Crystal	Space group	Case	Method	Remark	Work function φ [eV]	expt.
Cu(111) with 25% of its top-layer atoms replaced by Sn	-	-	GGA-PBEsol	the added element's arrangement is assumed	4.52	-
Ru(0001)	-	-	GGA-PBEsol	-	5.18	-
Mo1 Si2	-	(2 1 -1) face, C11b structure, unreconstructed, vicinal to (110), third lowest-energy edge termination in PBEsol at midway chemical potentials, whose least coordinated atom is Mo with 5 neighbours, with 1 fewer Si atom per period than the crystal and its terraces would have	LDA on rescaled PBEsol geometries	not checked against measurements	3.97	-
IrSi	Pnma	(101) surface, outer planes as cut: Ir2/Si/Si/Si at depths of 0.0/0.2/0.7/1.7 Å, axes: 5.6 × 3.3 × 6.3 Å	optB88-vdW//rev-vdW-DF2	not checked against measurements	4.95	IrSi (Pnma): work function 5.08 eV (photoemission in UHV)
pristine Ir(111)	-	-	r2SCAN on r2SCAN+rVV10 geometries	-	5.56	-
Si2 V1 (10-13) surface	P6_222, No. 180	outer planes as cut: V/Si2/Si/V2 at depths of 0.0/0.3/0.6/0.9 Å	rev-vdW-DF2	not checked against measurements	4.61	Si2 V1 (P6222): work function 3.2 eV (298 K)
NiSi2	Fm-3m	(210) surface, outer planes as cut: Ni/Si2/Ni/Si2 at depths of 0.0/0.6/1.2/1.8 Å	RPBE//rev-vdW-DF2	not checked against measurements	4.34	NiSi2 (Fm-3m): work function 5.03 eV
pseudomorphic 2 ML Ir/Rh(111)	-	-	r2SCAN+rVV10	the program warned about an electronic state; the slab's magnetism may be an artefact; the added element's arrangement is assumed	5.64	-
W(110) with 25% of its top-layer atoms replaced by Ru	-	-	GGA-PBEsol	the added element's arrangement is assumed	4.85	-
Si2 W1 (210) surface	-	C11b structure, unreconstructed, vicinal to (110)	r2SCAN+rVV10 on rescaled PBEsol geometries	not checked against measurements	4.76	-
Si2 Zr1 (130) surface	Cmcm, No. 63	outer planes as cut: Si/Zr/Si/Si at depths of 0.0/0.1/0.3/1.7 Å, axes: 3.7 × 14.8 × 3.7 Å	r2SCAN+rVV10//rev-vdW-DF2	not checked against measurements	3.78	Si2 Zr1 (Cmcm): work function 3.8 eV (298 K)
Al1 Ni1 (210) surface	Pm-3m, No. 221	outer planes as cut: Ni/Al/Ni/Al at depths of 0.0/0.6/1.3/1.9 Å	rev-vdW-DF2	not checked against measurements	4.77	Al1 Ni1 (CsCl structure (B2), Pm-3m): work function 4.81 eV ((110) face, photoemission low-energy cutoff)
Al3 Zr1 (001) surface	I4/mmm, No. 139	outer planes as cut: Al2/Zr/Al/Al2 at depths of 0.0/2.1/2.2/4.3 Å, axes: 4.0 × 4.0 × 17.3 Å	RPBE//rev-vdW-DF2	not checked against measurements	4.18	Al3 Zr1 (phase not stated): work function 3.31 eV (1400 K, approximate)
single-crystal aluminum with (100) surface orientation	-	-	RPBE	-	4.24	-
(0001) surface of cobalt with every fcc hollow occupied by one hydrogen atom	-	-	PBEsol on r2SCAN+rVV10 geometries	-	4.92	-
Al3 Ti1 (103) surface	I4/mmm, No. 139	outer planes as cut: Ti/Al/Al/Al at depths of 0.0/0.6/1.1/1.7 Å, axes: 3.8 × 3.8 × 8.6 Å	RPBE//rev-vdW-DF2	not checked against measurements	3.19	-
Rh2Si	Pnma	(111) surface, outer planes as cut: Rh/Rh/Rh/Rh at depths of 0.0/0.1/0.3/0.5 Å, axes: 5.5 × 3.9 × 7.4 Å	r2SCAN+rVV10//rev-vdW-DF2	not checked against measurements	4.33	-
Mo	Im-3m	(6 5 -1) surface, unreconstructed, vicinal to (110)	r2SCAN+rVV10 on rescaled PBEsol geometries	not checked against measurements	4.52	-
Rh1 Si1 (011) surface	Pnma, No. 62	outer planes as cut: Si2/Rh2/Rh2/Si2 at depths of 0.0/0.7/1.0/1.7 Å, axes: 5.6 × 3.1 × 6.4 Å	optB88-vdW//rev-vdW-DF2	not checked against measurements	4.88	-
TiN(111), with a full layer of F in the places of the next N	-	-	r2SCAN+rVV10	an idealized termination	4.33	-